LDA gives Bi₂CoTi₄(101) (space group I4/mcm) (t_film = 4.4 Å) a work function Φ of 4.35 eV.

HSE gives HfSiO4 (space group I41/amd) an average volume per atom of 10.7 Å³/atom. Experiment gives HfSiO4 (I41/amd) a volume of 10.73 Å³/atom (diffraction).

HSE gives Co₂HoSi₂ (space group I4/mmm) a near-Fermi-level density of states (DOS, window half-width ≈ 0.2 eV) of 0.230 states/eV per atom, a spin polarization near the Fermi level of 2.33 % and a maximum atom-resolved spin moment of 4.038 μ_B.

GGA-PBEsol gives Co₆TaTi₅ (space group Cmmm) a net spin moment of 0.41 μB per atom.